DFT results

Compound & Symmetry & System & Theory & Calculated band gap E$_g$ [eV] & lab value \\
\hline
AuSc$_2$Zn & Fm$\bar{3}$m, cubic & - & LDA & 0.00 & - \\
Co2NiAl & P4/mmm & - & r2SCAN+SOC & 0.00 & - \\
PdPtSn2S8 & P-1 & +2.4% biaxial strain in the (100) plane & r2SCAN0 & 1.68 & - \\
Al$_2$MoTi$_3$ & P4/mmm, tetragonal & - & HSE06 & 0.00 & - \\
CdB$_2$GeO$_6$ & R$\bar{3}$, rhombohedral & on the lattice of MgB2GeO6 & PBEsol & 4.39 & - \\
NiZr$_3$O & Cmcm, orthorhombic & +1.5% biaxial strain in the (010) plane & r2SCAN & 0.00 & - \\
SnScIO$_6$ & P312, trigonal & +1.2% biaxial strain in the (0001) plane & GLLB-SC & 1.91 & - \\
CsRb2KF4 & Imm2 & on the lattice of CsRb2AgF4 & HSE06 & 6.75 & - \\
Sn$_2$ZnPb$_3$S$_6$ & C2/m, monoclinic & - & HSE06 & 0.86 & - \\
CdLiVO4 & Cmcm & at 5 GPa & PBEsol & 2.89 & - \\
ordered Al$_{0.5}$In$_{0.5}$O & I4mm, tetragonal & - & r2SCAN & 2.91 & - \\
ZnPbSeTe & Cc, monoclinic & - & AK13 & 1.58 & - \\
MgAs2P2 & P21/c & - & r2SCANh & 0.88 & - \\
pyrite-type SnO2 & Pa-3 & +0.5% uniaxial strain along [111] & HSE06 & 2.64 & unstrained SnO2 (rutile, P42/mnm): band gap = 3.6 eV (direct, low temperature) \\
MgNaAs & P4/nmm, tetragonal & - & HSE06 & 1.78 & - \\
Cu3VS3Se & R3m & - & r2SCAN & 1.11 & - \\
TaNb$_3$AsBi$_3$ & Pmm2, orthorhombic & -2.4% uniaxial strain along [010] & optPBE-vdW & 0.00 & - \\
Zn$_6$S$_2$TeSe$_3$ & P1, triclinic & - & r2SCAN & 1.90 & - \\
SnCd$_3$S$_2$Se$_2$ & Cmmm, orthorhombic & - & vdW-DF-cx & 0.00 & - \\
Li2NaTaS4 & P-42m & +3% biaxial strain in the (001) plane & r2SCAN & 3.51 & - \\
ordered ScMg$_{0.25}$Zn$_{0.75}$Sn & Imm2, orthorhombic & - & PBEsol & 0.00 & - \\
Sr2Au & Fm-3m & on the lattice of Sr2Ir & N12 & 0.00 & - \\
TaLi$_7$O$_6$ & R3, rhombohedral & -1.2% uniaxial strain along [0001] & HSE06 & 6.09 & - \\
Al$_2$GaN$_3$ & I4/mmm, tetragonal & -0.8% biaxial strain in the (001) plane & Hartree-Fock & 12.11 & Al2GaN3 (alloy, P63mc): band gap = 4.87 eV (film, optical transmittance and reflectance) \\